When Mg2CdZnO4 [Cmmm] is calculated with MACE-MPA-0 (machine-learned potential), the aggregate shear-wave velocity VS is 3.505 km/s and the θD^el is 525.8 K.

We ran r²SCAN on W substituting for Zn in chalcopyrite ZnSnAs2 [I-42d] (1 in 8) and found that its ΔE_sub is 3.2 eV.

We ran PBEsol on GaPtSr [P6̄m2, #187] and found that its min. optical phonon freq. at Γ (imag. as negative) is 84.49 cm-1.

In experiments on Tl6SI4 (P4/mnc), the band gap is 2.04 eV (direct). We ran HSE06 on Tl6SI4 [P4/mnc] and found that its calculated largest gap near EF is 2.232 eV and its calculated energy of the lowest unoccupied state relative to the highest occupied state is 2.232 eV.

When a neutral vacancy on the In sublattice (V_In) (site 4 of 5) in GaIn₅As₄Sb₂ [Pmm2, #25] (24-atom cell) is calculated with r²SCAN, the mean outward relaxation of the nearest neighbours around the defect is -0.517 Å and the maximum change in position of a host atom is 0.726 Å.

We ran r²SCAN on Sn₆Si₃Ge [Imm2, #44] and found that its ΔEf is 0.1 eV per atom.

We ran SevenNet-l3i5 (machine-learned potential) on As substituting for Sb (site 3 of 4) in HgGa4Sb4Te [R3m] (1 in 16) and found that its ΔE_sub is -0.2 eV.

When the (010) surface of BeZnTe2 [Pmc21] (14.3 Å film) is calculated with r2SCAN+rVV10, the calculated Eg (direct) is 2.342 eV.

In the lab, undoped BP (F-43m) shows a band gap of 2.1 eV. We ran CAM-B3LYP+SOC on Sb at the P position (Sb_P) in wurtzite boron phosphide [P6₃mc, #186] (1 in 36) and found that its calculated largest gap near EF is 4.553 eV and its calculated energy of the lowest unoccupied state relative to the highest occupied state is 4.553 eV.

We ran r²SCAN on GaNi₂Ca(112̄0) [P6₃/mmc, #194] (10.2 Å film) and found that its surface formation energy is 1.4 J m⁻².

When a slab cut parallel to the (112̄0) plane of CrMgRbBr₆ (about 10 Å thick, with Cl for the outermost Br) is calculated with WC, the maximum local spin moment is 2.880 μ_B.

When a neutral Br vacancy in CuFeCl3Br [P1] (24-atom cell) is calculated with PBEsol, the calculated energy of the lowest unoccupied state relative to the highest occupied state is 0.000 eV.

We ran PBEsol on Ga3NPSb [P3m1] and found that its ΔEf is 0.0 eV per atom.

We ran HISS on a slab cut parallel to the (001) plane of cesium tetrahydroborate (CsBH₄) (about 14 Å thick (on the ordered crystal's own axes)) and found that its ionization energy is 7.8 eV.

When CaBa₈Se₃Te₆ [P31m, #157] is calculated with LDA, the directionally averaged hole effective mass (harmonic mean) is 0.397 mₑ and the ΔH_mix relative to Ca₃SeTe₂ (P3̄m1) and Ba₃SeTe₂ (P3̄m1) is 18.49 meV atom⁻¹.

When the (110) surface of TiNi4 [I4/m] (15.9 Å film) is calculated with r²SCAN, the average nearest-neighbor distance is 2.435 Å, the separation of the film's two opposite outermost atomic planes is 14.84 Å and the shortest interatomic contact is 2.392 Å.

We ran HSE06 on SnPb₃S₂Se₂(110) [P4/mmm, #123] (11.9 Å film) and found that its ionization energy is 4.7 eV.

When TiRu2Si [Fm-3m] is calculated with mBEEF (remark: doubtful: it includes the strain energy of another functional's geometry), the ΔEf is -1.0 eV per atom.

We ran MACE-MPA-0 (machine-learned potential) on the (110) surface of Ca5Pd4Ag [P4/mmm] (9.9 Å film) and found that its surface formation energy is 0.6 J m⁻².

We ran r2SCAN+D3(BJ)+SOC on a sheet of Bi2Sb2S3Te3 [Pm] (1 layer) and found that its calculated Eg (direct) is 0.713 eV.

When Co₂FeNb₃Ti₆ [Cmmm, #65] is calculated with r²SCAN (remark: doubtful), the G_Hill is 51.21 GPa, the VRH-averaged elastic modulus E is 137.7 GPa, the largest normal-mode wavenumber at the simulation cell's Brillouin-zone center is 276.5 cm-1, the ΔH_mix relative to Ti₂NbCo (P4/mmm) and Ti₂NbFe (P4/mmm) is -41.79 meV atom⁻¹, the Poisson's ratio (Voigt–Reuss–Hill average) is 0.344 and the longitudinal sound velocity vl (polycrystalline) is 5.701 km/s.

When a neutral Al-on-Ga antisite defect (Al_Ga) (next to 1 Al and 1 Ga) in AlGa₃La₃ [P1̄, #2] (28-atom cell, from the pure elements) is calculated with HSE06 (remark: doubtful: it includes the strain energy of another functional's geometry), the formation energy E_f is 0.5 eV.

When HgSn₅Se₆(010) [C2/m, #12] (18.8 Å film) is calculated with PBEsol, the D(E) averaged from about 0.2 eV below to about 0.2 eV above EF is 0.240 states/eV per atom.

When a neutral Ge vacancy (site 2 of 2) in SnGe2Si3N8 [Pm] (28-atom cell, from the pure elements) is calculated with PBEsol, the formation energy E_f is 8.9 eV.